{"compound": "CsLi₂FeO₃", "space_group": "Pmmn", "method": "PBE+U", "maximum local spin moment [μB]": 4.140}
{"compound": "Bi₂FeAlO₆", "space_group": "R3̄", "system": "+2% biaxial strain in the (0001) plane", "method": "DFT-r2SCAN", "maximum local spin moment [μB]": 4.113}
{"compound": "Tl₃MnReO₈", "space_group": "Cm", "method": "PBE+U", "maximum local spin moment [μB]": 1.060}
{"compound": "FeCl₂ (iron(II) chloride)", "system": "2D form", "method": "DFT-HSE06", "maximum local spin moment [μB]": 3.638}
{"compound": "Gd₂GaAlO₆", "space_group": "R3̄", "method": "HSEsol", "maximum local spin moment [μB]": 6.873}
{"compound": "LuNiSi₃", "space_group": "Cmmm", "method": "DFT-PBE", "maximum local spin moment [μB]": 0.000}
{"compound": "Ag2MnSiO5", "space_group": "P4/nmm", "method": "PBE+U", "maximum local spin moment [μB]": 3.940}
{"compound": "Cd₂FePO₆", "space_group": "Cmc2₁", "method": "PBE+U", "maximum local spin moment [μB]": 4.230}
{"compound": "gaspéite (nickel(II) carbonate)", "system": "-0.5% biaxial strain in the (0001) plane", "experiment": "NiCO3 (R-3c): ordered moment = 1.9 μB (for Ni, at 4.5 K, by neutron diffraction, on a powder)", "method": "DFT-PBE", "maximum local spin moment [μB]": 1.581, "strain energy per atom [meV atom⁻¹]": 0.540, "mean in-plane stress (negative in compression) [GPa]": -1.473}
{"compound": "Fe₃TlTe₃", "space_group": "P6₃/m", "method": "DFT-HSE06", "maximum local spin moment [μB]": 2.773}
{"compound": "GdIr₄B₄", "space_group": "P4₂/n", "method": "PBE+U", "maximum local spin moment [μB]": 6.890}
{"compound": "AgFeO₂ (silver iron oxide)", "space_group": "Cmcm", "method": "r²SCAN+rVV10", "maximum local spin moment [μB]": 3.889}
{"compound": "RbFeF₄ (rubidium iron tetrafluoride)", "space_group": "P4/mmm", "system": "+3% biaxial strain in the (001) plane", "method": "DFT-PBEsol", "remark": "doubtful: the result may have an error that comes from the set-up or the analysis", "maximum local spin moment [μB]": 3.733}
{"compound": "ilmenite-type manganese metastannate", "space_group": "R3̄", "method": "DFT-PBEsol", "maximum local spin moment [μB]": 4.324}
{"compound": "FeB₂SnO₆", "space_group": "P1̄", "method": "DFT-r2SCAN", "maximum local spin moment [μB]": 3.680}
{"compound": "Y₁₁Fe₄In₉", "space_group": "Cmmm", "method": "DFT-PBE", "maximum local spin moment [μB]": 1.830}
{"compound": "FeCoF₄", "space_group": "Cmmm", "system": "-2.4% uniaxial strain along [010]", "method": "DFT-HSE06", "maximum local spin moment [μB]": 3.731}
{"compound": "monoclinic iron orthoniobate", "space_group": "P2/c", "method": "AM05", "remark": "not the ground state", "maximum local spin moment [μB]": 3.961}
{"compound": "CaFeF₄", "space_group": "I4/mcm", "method": "DFT-r2SCAN", "maximum local spin moment [μB]": 3.700}
{"compound": "Li₂Mn₃NbO₈", "space_group": "C2/m", "method": "rSCAN", "maximum local spin moment [μB]": 3.691}
{"compound": "CrBr₃ (chromium(III) bromide)", "space_group": "R3̄", "experiment": "ordered moment = 2.83 μB (rhombohedral BiI3 type, for Cr, polarized neutron diffraction)", "method": "DFT-HSE06", "maximum local spin moment [μB]": 2.958}
{"compound": "SrNi₂Ge₂O₈", "space_group": "P3̄c1", "method": "PBE+U", "maximum local spin moment [μB]": 2.120}
{"compound": "CaMnPt₆Al₃", "space_group": "P6₃/mmc", "method": "DFT-PBE", "maximum local spin moment [μB]": 3.730}
{"compound": "cubic potassium manganese trifluoride", "experiment": "ordered moment = 5.1 μB (perovskite, for Mn, neutron diffraction)", "method": "TPSS", "maximum local spin moment [μB]": 4.473}